Calculations on Fe$_{2}$Co$_{3}$Ni$_{2}$ (space group R3m, no. 160) (with the lattice vectors of Ru$_{2}$Co$_{3}$Ni$_{2}$) with DFT (PBEsol) yield a net magnetization of 1.62 Bohr magnetons per atom.

With rSCAN, we obtain for RuCo$_{2}$Ni (space group Cm, no. 8) (+2.25% shear, axes [100] and [010]) a density of electronic states g(E) within roughly 0.2 eV on either side of the Fermi level of 1.044 states/eV per atom, a mean Fermi speed of 2.815 10⁵ m/s, a spin polarization near E$_{F}$ of -35.01 % and a maximum local spin moment of 1.918 μ_B.

Calculations on Pt$_{2}$Zn (space group Fd$\bar{3}$m, no. 227) with DFT (r2SCAN) yield a density of 15.09 g/cm^3, a mean nearest-neighbour (NN) spacing of 2.757 Å, a lattice parameter along the a axis of 7.375 Å and a ⟨d⟩ from the Zn site to its 16 NNs of 3.091 Å.

Calculations on Sc$_{2}$PdAu (space group P4/mmm, no. 123) with DFT (PBEsol) yield a density of electronic states g(E) within roughly 0.4 eV on either side of the Fermi level of 0.765 states/eV per atom.

With WC, we obtain for pyrite-type PtN$_{2}$ (remark: doubtful) a CBM effective mass of 0.72 m_0.

With PET-OMat-S (machine-learned potential), we obtain for In$_{3}$Ga$_{2}$AlP$_{6}$ (space group Pm, no. 6) (remark: without LO-TO splitting) a highest-frequency Γ mode without LO–TO splitting of 421 cm^-1.

Calculations on HfTeSe$_{4}$ (space group C2/m, no. 12) with HSE06+D3(BJ) yield a theoretical bandgap energy of 0.90 eV.

With DFT (PBEsol), we obtain for Ca2SiO4 (space group I4/mmm) (at 16 GPa) a bulk modulus B$_{0}$ of 239 GPa. In the lab, Ca2SiO4 (P21/c) at ambient pressure shows a bulk modulus of 103 GPa (powder).

With SevenNet-0 (machine-learned potential), we obtain for Cd$_{5}$HgS$_{3}$TeSe$_{2}$ (space group Cm, no. 8) (biaxially strained by -2.4% in the (001) plane) an atomic volume of 28.5 A^3/atom.

With PET-OMat-S (machine-learned potential), we obtain for Fe$_{3}$Rh$_{2}$PtNi$_{2}$ (space group Cm, no. 8) a bulk modulus B$_{0}$ of 138 GPa.

Calculations on InSeS (space group C2/m, no. 12) with r2SCAN+D3(BJ) yield a ΔH$_{f}$ of -0.65 eV atom⁻¹.

Calculations on AgHg$_{2}$GaSe$_{2}$S$_{2}$ (space group P1, no. 1) with DFT (r2SCAN) yield an atomic volume of 25.4 A^3/atom.

Calculations on InGa6As7 (space group R3) (on the lattice of InGa6P7) with hybrid DFT (HSE06) yield a CBM effective mass of 0.34 m_0.

Calculations on HfZr$_{2}$CoNi$_{2}$Al$_{3}$ (space group Amm2, no. 38) (biaxially strained by -2% in the (001) plane) with r2SCAN+SOC yield an atomic volume of 15.3 A^3/atom.

With MS-PBEl, we obtain for In2AgSb (space group Amm2) a density of electronic states g(E) within roughly 0.2 eV on either side of the Fermi level of 0.364 states/eV per atom and a mean Fermi speed of 7.207 10⁵ m/s.

With SevenNet-0 (machine-learned potential), we obtain for Ni$_{6}$GaAl$_{5}$ (space group Cmmm, no. 65) a lowest zone-centre optic mode frequency (negative when imaginary) of 56.48 cm^-1.

Calculations on VW$_{8}$ (space group I4/mmm, no. 139) with DFT (PBEsol) yield a ΔH$_{f}$ of -0.04 eV atom⁻¹.

With hybrid DFT (HSE06), we obtain for Ag$_{2}$CaSiS$_{4}$ (space group Pmn2$_{1}$, no. 31) a theoretical direct gap E$_{g}$,dir of 3.268 eV and a median energy of optical transitions of 7.169 eV.

Calculations on RbZnInCl$_{6}$ (space group P312, no. 149) with optPBE-vdW yield a ΔH$_{f}$ of -1.52 eV atom⁻¹.

With PBEsol+D3, we obtain for Ge$_{2}$H$_{6}$O$_{2}$Se (space group Cmcm, no. 63) (with the lattice vectors of Ge$_{2}$H$_{6}$O$_{2}$S) a theoretical direct gap E$_{g}$,dir of 2.572 eV.

With DFT (PBEsol), we obtain for GdNiP2 (space group P4/nmm) an atomic volume of 16.1 A^3/atom.

Calculations on MgLi$_{2}$SiS$_{4}$ (space group I$\bar{4}$2m, no. 121) with hybrid DFT (HSE06) yield a theoretical bandgap energy of 4.27 eV.

With r2SCAN+rVV10, we obtain for S$_{7}$O$_{6}$F$_{30}$ (space group R$\bar{3}$, no. 148) an atomic volume of 11.0 A^3/atom.

With PET-OMat-S (machine-learned potential), we obtain for Zr$_{4}$RhGa (space group P4/mcc, no. 124) a lowest zone-centre optic mode frequency (negative when imaginary) of 73.39 cm^-1.

Calculations on LaRuMnSi$_{2}$ (space group I$\bar{4}$m2, no. 119) with DFT (LDA) (remark: doubtful) yield a Hill-averaged shear modulus G$_{H}$ of 62.87 GPa, a VRH Young's modulus of 163.4 GPa, an elastic tensor component C$_{11}$ of 224.8 GPa, an elastic tensor component C$_{12}$ of 104.5 GPa, an elastic tensor component C$_{13}$ of 109.7 GPa and an elastic tensor component C$_{33}$ of 150.4 GPa.

With DFT (r2SCAN), we obtain for Hf$_{4}$CoP (space group P4/mcc, no. 124) (under uniaxial strain of -2.25% in the [001] direction) an average strain perpendicular to the loading direction of 0.538 %.

Calculations on Zn$_{2}$B$_{2}$SiO$_{7}$ (space group P$\bar{4}$2$_{1}$m, no. 113) with DFT (PBEsol) yield an atomic volume of 9.0 A^3/atom.

Calculations on Ta (space group Im-3m) with OFR2 yield an atomic volume of 17.8 A^3/atom. In the lab, Ta (Im-3m) shows a volume of 18.06 Å³/atom (diffraction).

With DFT (PBEsol), we obtain for Ru$_{2}$Pt$_{7}$ (space group P$\bar{3}$1m, no. 162) a ΔH$_{f}$ of 0.02 eV atom⁻¹.

Calculations on CsCl-type ThBi with DFT (PBEsol) yield an atomic volume of 29.3 A^3/atom.

With DFT (PBEsol), we obtain for Ru$_{6}$Cu$_{2}$IrCo$_{6}$ (space group Cm, no. 8) (under uniaxial strain of +0.8% in the [001] direction) (remark: not the ground state) a density of electronic states g(E) within roughly 0.4 eV on either side of the Fermi level of 1.344 states/eV per atom, a spin polarization near E$_{F}$ of -12.56 %, a maximum local spin moment of 1.384 μ_B, a strain energy of 0.997 meV/atom and a σ (uniaxial, tension positive) of 3.252 GPa.

Calculations on Sc4Ni6SiGe (space group P-3m1) (+1.6% uniaxial strain along [11-20]) with DFT (r2SCAN) yield a density of electronic states g(E) within roughly 0.4 eV on either side of the Fermi level of 0.574 states/eV per atom, a strain energy of 2.572 meV/atom and a σ (uniaxial, tension positive) of 3.639 GPa.